r2SCAN meta-GGA run on As5Ga6P (C222) finished: volume per atom = 22.3 Å³/atom
SCAN+rVV10 run on HfMgN2 (P3m1) finished: calculated electronic band gap = 2.81 eV
r2SCAN meta-GGA run on NbO4Sc (Cmc21), +2.4% biaxial strain in the (001) plane, other dimensions held finished: E_strained − E_unstrained = 13.48 meV atom⁻¹, avg. in-plane stress (+ = tension) = 6.833 GPa
HSE06 hybrid DFT run on GdVO4 (I41/a) finished: volume per atom = 12.2 Å³/atom [measured: GdVO4 (I41/amd): volume = 13.63 Å³/atom (diffraction)]
DFT (PBEsol) run on As4Mg3Na2Rb2Zn (Fmm2) finished: hole effective mass mh* harmonically averaged over directions = 0.531 m₀, Voigt–Reuss–Hill shear modulus = 14.82 GPa, Hill-averaged Young's modulus = 36.72 GPa, maximum phonon frequency at Γ (simulation cell) = 330.3 cm⁻¹, mixing enthalpy with respect to P4mm RbNaMg2As2 and P4mm RbNaZn2As2 = 0.479 meV atom⁻¹, ν (Hill average) = 0.239
DFT (PBEsol) run on Ca2NbO6Sc (Fm-3m) finished: ε∞ (isotropic average) = 5.016, n∞ (orientational average) = 2.240, optical birefringence (extraordinary minus ordinary) = 0.000
PET-MAD-S 1.6 (machine-learned potential) run on K4SeSO6 (P3m1) finished: volume per atom = 18.3 Å³/atom
PET-MAD-S 1.6+D3(BJ) (machine-learned potential) run on Hf2S6Si (P-31m) finished: mean phonon thermal conductivity κph at a temperature of 300 K = 4.375 W/(m K), κph(300 K) perpendicular to the c axis = 5.864 W/(m K), lattice thermal conductivity parallel to c (300 K) = 1.397 W/(m K), orientation-averaged phonon thermal conductivity at 300 K for isotopically pure material = 4.387 W/(m K)